With LDA, we obtain for Se replacing Br (4-fold site) in ordered Cs0.4Li0.6Br (space group No. 12) (1 in every 15 substituted) (remark: doubtful: it includes the strain energy of another functional's geometry) an energy of substitution of 3.10 eV. Calculations on CoLaSb2 (space group No. 129) with WC yield a near-Fermi-level density of states (DOS, window half-width ≈ 0.2 eV) of 0.616 states/eV per atom, a spin polarization around the Fermi energy of 1.08 % and a largest on-site spin moment of 0.903 Bohr magnetons. With GAM, we obtain for the (101) face of Zr2N2O (space group No. 139) (film thickness 11.3 Å) (remark: doubtful: it includes the strain energy of another functional's geometry) a γ_surf of 0.83 J m-2. Calculations on the (010) surface of InAlSe2 (space group P-1) (15.1 Å film) with GGA-PBEsol yield an avg. NN distance rNN of 2.543 Å, a separation of the film's two opposite outermost atomic planes of 13.50 Å and a shortest interatomic distance of 2.387 Å. Calculations on CuBa (space group No. 166) with HSE06 yield a near-Fermi-level density of states (DOS, window half-width ≈ 0.2 eV) of 0.515 states/eV per atom and a Fermi velocity averaged over the Fermi surface of 4.205 10⁵ m/s. Calculations on the (10-10) face of Ga3PtSr3Ge2 (space group No. 189) (film thickness 6.2 Å) with HSE12s yield a near-Fermi-level density of states (DOS, window half-width ≈ 0.2 eV) of 0.861 states/eV per atom. Calculations on a neutral P vacancy (site 1 of 3) in Nb8As3P5 (space group Cmm2) (32-atom cell) with GGA-PBEsol yield a near-Fermi-level density of states (DOS, window half-width ≈ 0.4 eV) of 0.385 states/eV per atom. Calculations on the (110) surface of Fe4Al3Si (space group P4/mmm) (6.0 Å film) with r²SCAN yield a net magnetic moment μ of 0.93 μB per atom. Calculations on P substituting for Se (site 3 of 3) in ZrMoSe3Te (space group P3m1) (1 in 12) with HSE06 (remark: doubtful: it includes the strain energy of another functional's geometry) yield an energy of substitution of 1.48 eV. In experiments on TaS2 (Fmm2), the volume is 35.06 Å³/atom (diffraction). With HSE06+D3(BJ), we obtain for tantalum disulfide (space group No. 166) a volume per atom of 18.5 Å^3/atom. Calculations on Hg replacing Au in In4Au3 (space group No. 220) (1 in every 12 substituted) with PET-OMAD-S (machine-learned potential) yield an energy of substitution of 0.23 eV. With optB88-vdW, we obtain for PdCo4 (space group No. 166) (remark: doubtful: it includes the strain energy of another functional's geometry) a formation energy from the elements of 0.10 eV/atom.